First-principles data

orthorhombic Cd1 Ge1 O4 Pb1 (space group Pmc2₁) ((100) biaxial strain, ε = +0.8%) was studied in AM05, where its mean density of states in a window of roughly ±0.4 eV centred on E_F equals 0.126 states/eV per atom. Within r2SCAN, monoclinic C1 Ge6 Sn1 (space group Pm) is found to have a mean density of states in a window of roughly ±0.4 eV centred on E_F of 0.126 states/eV per atom and a highest zone-center phonon frequency of the computed cell of 612.9 cm^-1. hexagonal Ge1 Hf1 Mn1 (space group P-62m) was studied in HSE06, where its mean density of states in a window of roughly ±0.4 eV centred on E_F equals 0.259 states/eV per atom, its spin polarization around the Fermi energy equals -42.65 % and its highest spin magnetic moment among all atomic sites equals 3.881 μ_B. Within PBEsol, monoclinic Ca4 Ir2 Pd1 Pt1 Zn2 (space group Cm) is found to have a mean density of states in a window of roughly ±0.4 eV centred on E_F of 0.379 states/eV per atom, a Hill-averaged shear modulus G_H of 37.18 GPa, a Young's modulus (Voigt–Reuss–Hill average) of 97.86 GPa, a highest zone-center phonon frequency of the computed cell of 239.7 cm^-1, an E_mix (ref. Ca₂IrPdZn and Ca₂IrPtZn, both Imm2) of 0.373 meV/atom and a Voigt-Reuss-Hill Poisson ratio ν_VRH of 0.316. monoclinic Ga1 Ge1 Nb10 (space group C2/m) was studied in HSE06, where its mean density of states in a window of roughly ±0.4 eV centred on E_F equals 0.664 states/eV per atom and its E_mix (ref. Nb₅Ge and Nb₅Ga, both Cmmm) equals -0.814 meV/atom. cubic P4 Si3 (space group Fd-3m) was studied in LDA (remark: doubtful), where its mean density of states in a window of roughly ±0.4 eV centred on E_F equals 0.373 states/eV per atom. Within TM, CuAu-I-type MnPd (uniaxially strained by -1.5% along [110]) is found to have a mean density of states in a window of roughly ±0.4 eV centred on E_F of 0.525 states/eV per atom, a highest spin magnetic moment among all atomic sites of 3.883 μ_B, a strain-induced change in total energy of 1.896 meV/atom and a uniaxial normal stress (compression negative) of -2.865 GPa. When unstrained MnPd (CuAuI type, P4/mmm) is measured, the ordered moment is 4.4 μB (for Mn, 298 K, neutron diffraction). orthorhombic C1 Ge2 Si5 (space group Amm2) was studied in PBEsol, where its mean density of states in a window of roughly ±0.4 eV centred on E_F equals 0.121 states/eV per atom. Within MS-B86bl, tetragonal Al3 Ge3 Nb2 Ni4 (space group I4/mmm) (external pressure of 20 GPa) is found to have a mean density of states in a window of roughly ±0.4 eV centred on E_F of 0.307 states/eV per atom. Within revTPSS, B2 RuGa (space group Pm-3m) is found to have a mean density of states in a window of roughly ±0.4 eV centred on E_F of 0.830 states/eV per atom. monoclinic Ga1 In1 Mo2 O6 (space group Pm) was studied in PBEsol+SOC, where its mean density of states in a window of roughly ±0.4 eV centred on E_F equals 0.313 states/eV per atom, its highest spin magnetic moment among all atomic sites equals 1.738 μ_B and its highest atom-resolved orbital moment m_L in absolute value equals 0.089 μ_B. Within LDA, spinel MgV₂O₄ (space group Fd-3m) (uniaxially strained by +0.8% along [001]) (remark: not the ground state) is found to have a mean density of states in a window of roughly ±0.4 eV centred on E_F of 0.668 states/eV per atom, a spin polarization around the Fermi energy of 75.85 % and a highest spin magnetic moment among all atomic sites of 1.941 μ_B. Experimentally, MgV2O4 (Fd-3m) has an ordered moment of 0.47 μB (for V, the component along c, at a low temperature, by neutron diffraction, on a single crystal). orthorhombic Ag2 La1 Lu1 O2 (space group Imma) was studied in r2SCAN, where its mean density of states in a window of roughly ±0.4 eV centred on E_F equals 0.234 states/eV per atom and its highest zone-center phonon frequency of the computed cell equals 585.8 cm^-1. Within LDA, orthorhombic Cr1 Mo1 Pt8 V2 (space group Fmmm) (remark: not the ground state) is found to have a mean density of states in a window of roughly ±0.4 eV centred on E_F of 0.790 states/eV per atom, a spin polarization around the Fermi energy of 9.93 % and a highest spin magnetic moment among all atomic sites of 1.330 μ_B. cubic Hf1 Mn4 Zn1 (space group F-43m) was studied in HSE06, where its mean density of states in a window of roughly ±0.4 eV centred on E_F equals 0.727 states/eV per atom and its highest zone-center phonon frequency of the computed cell equals 336.8 cm^-1. Within PBEsol, orthorhombic Ca1 Ga2 Pd1 Sn1 (space group Fmm2) is found to have a mean density of states in a window of roughly ±0.4 eV centred on E_F of 0.349 states/eV per atom.